{"formula": "NaInO", "sg": "P4/mmm", "xc": "PBE", "mean atomic volume [Å³/atom]": 17.7}
{"formula": "ordered SnS1.5Te0.5", "sg": "P3m1", "case": "+2.4% biaxial strain in the (0001) plane", "xc": "PBE+D3(BJ)", "mean atomic volume [Å³/atom]": 25.2}
{"formula": "TaSe2", "sg": "P63/mmc", "case": "+1.5% biaxial strain in the (0001) plane", "xc": "PBE+D3(BJ)", "mean atomic volume [Å³/atom]": 22.0, "experimental value": "unstrained TaSe2 (P63/mmc): volume 21.58 Å³/atom (diffraction)"}
{"formula": "Ba3P2As4I4", "sg": "P3m1", "xc": "PBE", "mean atomic volume [Å³/atom]": 39.4}